DFT results

MoWC (space group P-3m1) was studied in DFT-PBEsol, where its compression modulus equals 309 GPa.
Within r2SCAN+D3(BJ), TiBr2Cl (space group P1) is found to have a ΔHf of -1.74 eV/atom.
Within PET-OMat-S (machine-learned potential), tetragonal silicon(IV) sulfide (space group I-42d) (+1.6% biaxial strain in the (001) plane, other dimensions held) (remark: without LO-TO splitting) is found to have a highest phonon wavenumber at q = 0 (without LO–TO splitting) of 521 cm-1. Experimentally, unstrained SiS2 (bulk chain structure of edge-sharing tetrahedra, Ibam) has a highest zone-centre phonon of 630 cm⁻¹ (Raman).
Within DFT-PBEsol, potassium bismuth double tungstate (KBiW2O8) (space group I-4) (on the lattice of AgBiW2O8) is found to have a calculated lowest direct band-gap energy E_dir of 3.382 eV.